First-principles data

With DFT (PBE), we obtain for a two-dimensional (2D) nanosheet of In2SeS (under an in-plane biaxial strain of +2.4%) an energy relative to the unstrained cell of 7.922 meV/atom and a mean in-plane stress, positive in tension of 1.483 N/m.
With DFT (PBE), we obtain for AuPd2FeGe2 in Pnma a largest spin moment on one atom of 2.430 μB.
With HSE06@PBE, we obtain for orthorhombic Bi2MoO6 in Cmce (at 4 GPa) (remark: doubtful: the step to a band edge, which was taken from another method's bands, may not hold here) a theoretical smallest direct gap of 0.977 eV.
With DFT (PBEsol), we obtain for rhombohedral InGaAl2O6 in R3 (+2% uniaxial strain parallel to [0001]) a theoretical band gap of 3.15 eV.
Calculations on orthorhombic In2Ga2P3Sb in Cmm2 with DFT (PBEsol) yield a lattice constant a of 8.175 Å, a lattice constant b of 8.248 Å, a lattice constant c of 5.858 Å, a density of 4.908 g/cm³ and a mean distance to the nearest neighbour of 2.466 Å.
With DFT (PBEsol), we obtain for rutile titanium dioxide in P4_2/mnm (under biaxial strain of +3% in the (001) plane, other dimensions fixed) a hole mass (harmonic mean over directions) of 7.779 m_e. Experimentally, unstrained TiO2 (anatase, I41/amd) has a hole mass of 0.8 m_e (298 K).
Calculations on orthorhombic Pb2SSe in Pmmm with hybrid DFT (HSE06) yield a theoretical band gap of 0.87 eV. Experiment gives PbS0.5Se0.5 (alloy, Fm-3m) a band gap of 0.33 eV (300 K).
Calculations on HfWO5 in I4mm with PET-MAD-S 1.6 (machine-learned potential) yield a volume of 19.1 Å³/atom.
Calculations on rutile hafnium oxide with DFT (PBEsol) (remark: doubtful) yield a shear modulus (Hill average) of 103.0 GPa, a Young's modulus (Hill average) of 267.6 GPa and an elastic constant C11 of 275.1 GPa. Measurements on HfO2 (P21/c) find a shear modulus of 109.2 GPa (powder, sonic resonance at room temperature). Measurements on HfO2 (monoclinic, P21/c) find a Young's modulus of 240 GPa (298 K).
With DFT (PBE), we obtain for NbSb2 in C2/m (-3.6% biaxial strain in the (010) plane, other dimensions held) a density of states within about 0.2 eV of the Fermi level of 0.162 states/eV per atom, an energy relative to the unstrained cell of 53.37 meV/atom and a mean in-plane stress, positive in tension of -11.14 GPa.
Calculations on monoclinic W3Ag in P2/m with DFT (PBE) yield a bulk modulus of 234 GPa.
Calculations on rhombohedral Si2CGe in R3m (+4.5% equibiaxial strain in (0001)) with RPBE yield a density of states within about 0.2 eV of the Fermi level of 0.060 states/eV per atom.
Calculations on trigonal Sr2ZrPbS6 in P-3m1 (at 4.5 GPa) with DFT (r2SCAN) yield a theoretical band gap of 0.00 eV.
With PW91, we obtain for tetragonal Mg2ScSbO2 in I4/mmm (at 4 GPa) a theoretical band gap of 0.00 eV.
With PBE+D3(BJ), we obtain for monoclinic NbPt3S6Se2 in P2/m a volume of 18.7 Å³/atom.
With DFT-LDA, we obtain for monoclinic FeCo2Ni in C2/m (ε = +3% along [010], all other strain components zero) a density of states within about 0.2 eV of the Fermi level of 1.133 states/eV per atom, a mean Fermi velocity of 2.530 10⁵ m/s, a spin polarisation near the Fermi level of -70.19 % and a largest spin moment on one atom of 2.659 μB.
Calculations on a two-dimensional (2D) nanosheet of MnFeBr4 (uniaxially strained in-plane by +2%, normal to a shortest lattice vector) with DFT-LDA yield a work function of 5.58 eV.
Calculations on rhombohedral Li2BrCl in R-3m with DFT (r2SCAN) yield a theoretical band gap of 6.04 eV.
Calculations on rhombohedral CoAsO3 in R3c (+3% equibiaxial strain in (0001)) with DFT (PBEsol) yield an energy relative to the unstrained cell of 16.76 meV/atom, a mean in-plane stress, positive in tension of 8.478 GPa and a density of states within about 0.2 eV of the Fermi level of 0.283 states/eV per atom.
With RPBE, we obtain for tetragonal LiCaGaP2 in I-4m2 a formation energy of -0.68 eV/atom.
Calculations on MgCdZnO3 in P-3m1 (P-3m1 order with 33% unlike pairs) with SevenNet-l3i5 (machine-learned potential) yield a shear modulus (Hill average) of 56.80 GPa, a Young's modulus (Hill average) of 151.2 GPa, a highest zone-centre vibration of the computed cell of 543.2 cm⁻¹ and an energy relative to the P3m1 order of -0.429 meV/atom.
With LAK, we obtain for a sheet of GeS (on the lattice of GeSe) an ionization potential of 5.22 eV.
Calculations on BiTeCl in P63mc (+1.6% biaxial strain in the (0001) plane, other dimensions held) with r2SCAN+D3(BJ) yield a theoretical band gap of 1.42 eV. In the lab, BiTeCl (P63mc) shows a band gap of 0.77 eV (an absorption edge that doping may raise slightly, at 5 K, by infrared transmission, on thin flakes).
Calculations on trigonal PbSi4C5 in P3m1 with PET-OMat-S (machine-learned potential) (remark: without LO-TO splitting) yield a highest zone-center phonon of 900 cm-1.